DFT results

intermetallic Pd₂Cu₂Ag₃ (#8) was studied in DFT (r2SCAN), where its crystallographic density D_x equals 10.48 g cm⁻³, its mean nearest-neighbor separation equals 2.720 Å, its lattice parameter a equals 8.892 Å, its unit cell dimension b equals 3.836 Å, its c equals 6.225 Å and its lattice angle β of the conventional cell equals 98.16 degrees.
Within DFT (r2SCAN), In3Ga3P2SbAs3 (P1) is found to have a crystallographic density D_x of 5.202 g cm⁻³, a mean nearest-neighbor separation of 2.497 Å, a lattice parameter a of 5.878 Å, a unit cell dimension b of 5.929 Å, a c of 9.283 Å and a mean nearest-neighbour (NN) distance of antimony for a coordination number of 4 of 2.682 Å.
Within hybrid DFT (HSE06), La3YNi4O10 (Pm) is found to have a crystallographic density D_x of 6.554 g cm⁻³, a mean nearest-neighbor separation of 2.023 Å, a lattice parameter a of 6.487 Å, a unit cell dimension b of 5.349 Å, a c of 6.575 Å and a lattice angle β of the conventional cell of 91.27 degrees.
Ga5N3S3 (Pmm2) was studied in DFT (r2SCAN), where its crystallographic density D_x equals 4.874 g cm⁻³, its mean nearest-neighbor separation equals 2.053 Å, its lattice parameter a equals 3.375 Å, its unit cell dimension b equals 10.28 Å, its c equals 4.782 Å and its mean nearest-neighbour (NN) distance of sulfur for a coordination number of 2 equals 2.245 Å.
Within DFT (r2SCAN), zirconium titanium tin silicide (ZrTi₆Sn₂Si₂) (#160) is found to have a crystallographic density D_x of 5.739 g cm⁻³, a mean nearest-neighbor separation of 2.731 Å, a lattice parameter a of 5.570 Å, a c of 21.71 Å, a mean nearest-neighbour (NN) distance of tin for a coordination number of 10 of 2.890 Å and a mean nearest-neighbour (NN) distance of silicon for a coordination number of 10 of 2.866 Å.
Within DFT (r2SCAN), intermetallic PtZnAg₇ (#44) is found to have a crystallographic density D_x of 11.28 g cm⁻³, a mean nearest-neighbor separation of 2.780 Å, a lattice parameter a of 4.086 Å, a unit cell dimension b of 8.591 Å, a c of 8.519 Å and a mean nearest-neighbour (NN) distance of zinc for a coordination number of 12 of 2.848 Å.
Within DFT (r2SCAN), Ti₂Co₃NiSi₃Ge (#1) is found to have a crystallographic density D_x of 6.302 g cm⁻³, a mean nearest-neighbor separation of 2.315 Å, a lattice parameter a of 5.125 Å, a unit cell dimension b of 5.126 Å, a c of 5.525 Å and a mean nearest-neighbour (NN) distance of silicon for a coordination number of 5 of 2.229 Å.
Within DFT (r2SCAN), Sn4GeC3 (Cm) is found to have a crystallographic density D_x of 6.319 g cm⁻³, a mean nearest-neighbor separation of 2.002 Å, a lattice parameter a of 12.24 Å, a unit cell dimension b of 3.703 Å, a c of 6.810 Å and a lattice angle β of the conventional cell of 96.61 degrees.
intermetallic Zr₅Sc₃Pb₈ (#8) was studied in DFT (r2SCAN), where its crystallographic density D_x equals 9.411 g cm⁻³, its mean nearest-neighbor separation equals 2.948 Å, its lattice parameter a equals 11.75 Å, its unit cell dimension b equals 8.756 Å, its c equals 7.712 Å and its lattice angle β of the conventional cell equals 90.25 degrees.
tantalum niobium nickel silicide (TaNbNiSi₂) (#8) was studied in DFT (r2SCAN), where its crystallographic density D_x equals 9.202 g cm⁻³, its mean nearest-neighbor separation equals 2.411 Å, its mean nearest-neighbour (NN) distance of niobium for a coordination number of 15 equals 2.906 Å and its mean nearest-neighbour (NN) distance of tantalum for a coordination number of 15 equals 2.905 Å.
intermetallic SrMgAl₄ (#191) was studied in DFT (r2SCAN), where its crystallographic density D_x equals 2.717 g cm⁻³, its mean nearest-neighbor separation equals 2.857 Å, its lattice parameter a equals 4.613 Å, its c equals 7.289 Å and its mean nearest-neighbour (NN) distance of aluminum for a coordination number of 7 equals 2.847 Å.
cobalt gallium tin germanide (Co₆Ga₄SnGe₃) (#5) was studied in DFT (r2SCAN), where its crystallographic density D_x equals 8.610 g cm⁻³, its mean nearest-neighbor separation equals 2.395 Å, its lattice parameter a equals 5.676 Å, its unit cell dimension b equals 11.61 Å, its c equals 5.673 Å and its lattice angle β of the conventional cell equals 90.36 degrees.
Within DFT (PBEsol), indium tantalum niobium oxide (In₂TaNbO₈) (#3) is found to have a crystallographic density D_x of 7.231 g cm⁻³, a mean nearest-neighbor separation of 1.961 Å, a lattice parameter a of 4.845 Å, a unit cell dimension b of 5.803 Å, a c of 5.159 Å and a lattice angle β of the conventional cell of 91.15 degrees.
Within DFT (r2SCAN), Bi₂GeO₅ (#36) is found to have a crystallographic density D_x of 8.079 g cm⁻³, a mean nearest-neighbor separation of 1.962 Å, a lattice parameter a of 15.73 Å, a unit cell dimension b of 5.522 Å, a c of 5.400 Å and a mean nearest-neighbour (NN) distance of germanium for a coordination number of 4 of 1.766 Å. In the lab, it shows a = 15.667, b = 5.493, c = 5.376 Å (diffraction, on the paper's own axes).
Hf₄TeS₃H₄Br₄ (#160) was studied in HSE06+D3, where its crystallographic density D_x equals 6.954 g cm⁻³, its mean nearest-neighbor separation equals 2.344 Å, its lattice parameter a equals 7.050 Å, its c equals 20.99 Å, its mean nearest-neighbour (NN) distance of sulfur for a coordination number of 6 equals 2.583 Å and its mean nearest-neighbour (NN) distance of tellurium for a coordination number of 6 equals 2.855 Å.
intermetallic CoRhPtAl₄ (#12) was studied in DFT (r2SCAN), where its crystallographic density D_x equals 7.806 g cm⁻³, its mean nearest-neighbor separation equals 2.456 Å, its lattice parameter a equals 13.51 Å, its unit cell dimension b equals 4.139 Å, its c equals 7.183 Å and its lattice angle β of the conventional cell equals 100.1 degrees.
MnBe3Se4 (P-43m) was studied in DFT (r2SCAN) (remark: not the ground state), where its crystallographic density D_x equals 4.301 g cm⁻³, its mean nearest-neighbor separation equals 2.298 Å, its lattice parameter a equals 5.356 Å, its mean nearest-neighbour (NN) distance of beryllium for a coordination number of 4 equals 2.275 Å and its mean nearest-neighbour (NN) distance of manganese for a coordination number of 4 equals 2.465 Å.
Ta4NbAu (Amm2) was studied in DFT (r2SCAN), where its crystallographic density D_x equals 15.84 g cm⁻³, its mean nearest-neighbor separation equals 2.802 Å, its lattice parameter a equals 3.402 Å, its unit cell dimension b equals 4.634 Å, its c equals 13.49 Å and its mean nearest-neighbour (NN) distance of niobium for a coordination number of 8 equals 2.833 Å.
intermetallic IrRh₂Co₃Ni₂ (#12) was studied in DFT (r2SCAN), where its crystallographic density D_x equals 11.70 g cm⁻³, its mean nearest-neighbor separation equals 2.565 Å, its lattice parameter a equals 7.073 Å, its unit cell dimension b equals 7.430 Å, its c equals 5.141 Å and its lattice angle β of the conventional cell equals 133.4 degrees.
B₄PN₃ (#44) was studied in r²SCAN+rVV10, where its crystallographic density D_x equals 2.237 g cm⁻³, its mean nearest-neighbor separation equals 1.504 Å, its lattice parameter a equals 5.383 Å, its unit cell dimension b equals 6.906 Å, its c equals 4.642 Å and its mean nearest-neighbour (NN) distance of nitrogen for a coordination number of 3 equals 1.484 Å.
InGaAl4Sb4As2 (Cm) was studied in hybrid DFT (HSE06), where its crystallographic density D_x equals 4.600 g cm⁻³, its mean nearest-neighbor separation equals 2.572 Å, its lattice parameter a equals 22.30 Å, its unit cell dimension b equals 4.287 Å, its c equals 7.441 Å and its lattice angle β of the conventional cell equals 109.4 degrees.
Within DFT (r2SCAN), Ca5YAg3 (Amm2) is found to have a crystallographic density D_x of 3.787 g cm⁻³, a mean nearest-neighbor separation of 3.139 Å, a lattice parameter a of 4.669 Å, a unit cell dimension b of 13.98 Å, a c of 8.235 Å and a mean nearest-neighbour (NN) distance of calcium for a coordination number of 4 of 3.240 Å.
Within DFT (r2SCAN), hafnium cobalt tin antimonide (Hf₄Co₂SnSb) (#2) is found to have a crystallographic density D_x of 11.51 g cm⁻³, a mean nearest-neighbor separation of 2.587 Å, a lattice parameter a of 6.766 Å, a unit cell dimension b of 6.767 Å, a c of 8.107 Å and a mean nearest-neighbour (NN) distance of tin for a coordination number of 9 of 2.905 Å.
Within DFT (r2SCAN), Ag₈SbAs₂ (#12) is found to have a crystallographic density D_x of 8.699 g cm⁻³, a mean nearest-neighbor separation of 2.671 Å, a lattice parameter a of 8.156 Å, a unit cell dimension b of 11.46 Å, a c of 4.659 Å and a lattice angle β of the conventional cell of 96.11 degrees.